Calculated properties

Sn3PbSe2Te2 (I4/mmm), +1.5% biaxial strain in the (001) plane by MACE-MPA-0 (machine-learned potential) => mean atomic volume 31.8 Å3/atom
orthorhombic PbCd$_{2}$SSe$_{2}$ (No. 44) by PBE => mean atomic volume 31.9 Å3/atom
BaPb2Sn3O9 (P4/mmm) by PBE => mean atomic volume 14.1 Å3/atom
rhombohedral KTiPBr (No. 160) by PBEsol => E$_{f}$ -0.93 eV atom⁻¹
trigonal Li$_{2}$RhScO$_{4}$ (No. 164) by PET-OMAD-S+D3(BJ) (machine-learned potential) => mean atomic volume 11.7 Å3/atom
W4Se7S (Cm), -3% biaxial strain in the (001) plane, other dimensions held by PBE0@PBE => calculated E$_{g}$ 1.70 eV
orthorhombic SnGeTe$_{2}$ (No. 31), at 3 GPa by rev-vdW-DF2 => a-axis lattice constant 4.222 Å, b lattice parameter 11.62 Å, unit cell dimension c 4.476 Å, volumetric mass density 6.751 g cm⁻³, ⟨d$_{NN}$⟩ 2.871 Å, minimum first-shell coordination distance d$_{min}$ of Ge 2.763 Å
cubic V$_{4}$GaTe$_{8}$ (No. 216) by HSE06 => net magnetization 0.54 μB per atom
tetragonal SrCaTiSnO$_{6}$ (No. 99) by SevenNet-l3i5+D3(BJ) (machine-learned potential) => E$_{f}$ -2.72 eV atom⁻¹
SbNbAs2Cl2 (P-6m2, no. 187) by LAK => calculated E$_{g}$ 0.00 eV
rhombohedral In$_{3}$GaP$_{4}$ (No. 160), -0.8% biaxial strain in the (0001) plane by PBEsol => conduction-band effective mass 0.07 mₑ
rhombohedral FePt$_{2}$Ni$_{4}$ (No. 166), -2.4% biaxial strain in the (0001) plane by RPBE => electronic DOS in a window of about ±0.2 eV centered on the Fermi energy 1.313 states/eV per atom, spin polarization near E$_{F}$ -72.52 %, largest atomic spin magnetic moment 2.846 Bohr magnetons
hexagonal W$_{4}$Mo$_{3}$N$_{7}$ (No. 187), P-6m2 order with 7% unlike pairs by revPBE => electronic DOS in a window of about ±0.4 eV centered on the Fermi energy 0.548 states/eV per atom
demicheleite-(Cl) (bismuth sulfide chloride) (No. 62), +3% biaxial strain in the (001) plane by PBE0@PBE => calculated E$_{g}$ 3.02 eV [lab value: unstrained BiSCl (Pnma): band gap 1.89 eV (experimental value quoted from Springer Materials)]
trigonal Na$_{3}$LiS$_{4}$ (No. 164), -1.2% biaxial strain in the (0001) plane by PBE => conduction-band effective mass 0.54 mₑ
PbSnO2 (P4mm) by rVV10 => E$_{f}$ -1.35 eV atom⁻¹
orthorhombic TaTi$_{2}$C$_{3}$ (No. 71) by PBE => E$_{f}$ -0.87 eV atom⁻¹
SnSi3O8 (Immm), -1% biaxial strain in the (001) plane by SevenNet-l3i5 (machine-learned potential) => mean atomic volume 8.9 Å3/atom
GaSb (F-43m), on the lattice of InSb by PBEsol => ⟨d$_{NN}$⟩ 2.813 Å, avg. NN distance at the Ga site (4 neighbors) 2.813 Å
EuMn4P12 (Im-3) by PBE+U => calculated band gap on the k-point mesh, which may exceed the true gap (0 if below 0.1 eV) 0.00 eV
hcp ruthenium metal, at 4 GPa by vdW-DF-cx => electronic DOS in a window of about ±0.2 eV centered on the Fermi energy 0.759 states/eV per atom, average band velocity magnitude at E$_{F}$ 7.094 10⁵ m/s
trigonal Zn$_{4}$S$_{2}$SeTe (No. 156), P3m1 order with 30% unlike pairs by PET-OMat-S (machine-learned potential) => E$_{f}$ -0.65 eV atom⁻¹
cubic Zr$_{4}$C$_{3}$N (No. 221) by PET-MAD-S 1.6 (machine-learned potential) => VRH shear modulus G 161.6 GPa, isotropic Young's modulus in the Voigt–Reuss–Hill (VRH) scheme 386.9 GPa, C$_{11}$ 471.4 GPa, C$_{12}$ 83.50 GPa, C$_{44}$ 143.1 GPa
monoclinic Cd$_{10}$SSe$_{9}$ (No. 8), +3% shear strain between [010] and [100] by optB88-vdW => reciprocal of the direction-averaged inverse hole effective mass 0.163 mₑ